DFT results

Fe2ZrSi2 (I4/mmm), (100) surface, 5.7 Å film; DFT-LDA (remark: doubtful); density of states within about 0.2 eV of the Fermi energy: 1.081 states/eV per atom
NaLiSc2F8 (P2/m); SevenNet-0 (machine-learned potential); ΔH_f: -3.49 eV atom⁻¹
InBP2 (R3m), phosphorus-site germanium (4-fold site), 1-in-14 replacement; DFT (PBE); cell length a: 3.643 angstrom; unit-cell parameter c: 19.24 angstrom; mean distance between the dopant and the closest atom: 2.044 angstrom; volume change per atom: -0.482 %
L10 NiFe, (101) surface plane, 10.3 Å thick film; revPBE; work function φ: 4.74 eV
CaNiZnP2 (I-4m2), (100) surface plane, 3.9 Å thick film; DFT (PBE); work function φ: 4.35 eV
Cd2HgZn2Se5 (Cm); PW91 (remark: doubtful: it includes the strain energy of another functional's geometry); ΔH_f: -0.58 eV atom⁻¹
BN (P-6m2), nitrogen-site carbon (site 2 of 2), x_C = 12.5%; r2SCAN meta-GGA; net spin magnetisation per cell: 1 μ_B; highest spin magnetic moment among all atomic sites: 0.313 μ_B
MgCdSn2O6 (R3), tin-site indium (site 1 of 2), 1-in-8 replacement; r2SCAN meta-GGA; theoretical widest DOS gap near the Fermi level E_F: 2.335 eV; theoretical occupied-unoccupied gap: 0.000 eV
ordered Hg0.8Zn0.2Te (I-4m2), (100) surface plane, 4.6 Å thick film; DFT (PBE); surface formation energy: 0.09 J/m^2
Pd4ZnAl (Pmn21); DFT (PBEsol); cell length a: 4.069 angstrom; lattice constant b: 5.368 angstrom; unit-cell parameter c: 7.739 angstrom; ρ: 10.18 g/cm^3; mean distance to the closest neighbouring atom: 2.550 angstrom; minimum interatomic distance: 2.543 angstrom
ordered Hf0.5Ti0.5Si (Pmn21); r2SCAN meta-GGA; density of states within about 0.4 eV of the Fermi energy: 0.318 states/eV per atom
LuThAl6 (P-6m2), neutral carbon at an interstitial site, 24-atom simulation cell, with respect to the elemental phases; r2SCAN meta-GGA; defect formation enthalpy ΔH_f: 1.03 eV
ordered NiGe0.5Si0.5 (P21/m), (010) surface plane, 6.8 Å thick film; DFT (PBE); mean distance to the closest neighbouring atom: 2.285 angstrom; film thickness (nucleus to nucleus): 5.280 angstrom; minimum interatomic distance: 2.252 angstrom
RhCuAl2 (P4/mmm), (110) surface plane, 4.2 Å thick film; DFT (PBEsol); work function φ: 4.80 eV
Ge3N4 (I-43d), nitrogen-site carbon, x_C = 6.25%; DFT (PBEsol); net spin magnetisation per cell: 1 μ_B; highest spin magnetic moment among all atomic sites: 0.398 μ_B
BaSrZr2O6 (R3m); PBE+U; conduction-band effective mass: 0.56 m_0
ScAu3 (P63/mmc), neutral Au vacancy, 24-atom cell; LAK; density of states within about 0.4 eV of the Fermi energy: 0.471 states/eV per atom
FeNiB2 (Amm2); DFT (PBEsol); magnetization M: 0.23 μB per atom
Ga3Al2As5 (Cm), Si substituting for Ga (site 1 of 3), 1 in 9; SevenNet-l3i5 (machine-learned potential); substitution energy: 0.85 eV
In3AlGa2P3As3 (Cm); DFT (PBEsol); theoretical bandgap: 0.20 eV
3R-MoSe2 (R3m), sheet, 2 layers; HSE06@PBE (remark: doubtful); electron affinity: 3.54 eV
HgCd2S2Se (P3m1), (11-20) surface plane, 6.3 Å thick film; HSE06+D3(BJ); IP: 6.24 eV
Fe4Ni3 (C2/m); DFT (PBE); density of states within about 0.2 eV of the Fermi energy: 1.016 states/eV per atom; spin polarization ratio near the Fermi energy: -55.06 %; highest spin magnetic moment among all atomic sites: 2.602 μ_B
ordered PbSe0.5Te0.5 (R-3m), neutral native tellurium interstitial, 28-atom host supercell; r2SCAN meta-GGA; theoretical widest DOS gap near the Fermi level E_F: 0.539 eV; theoretical occupied-unoccupied gap: 0.539 eV; vs expt.: undoped PbSe0.5Te0.5 (alloy, Fm-3m): band gap = 0.3 eV (300 K, optical gap)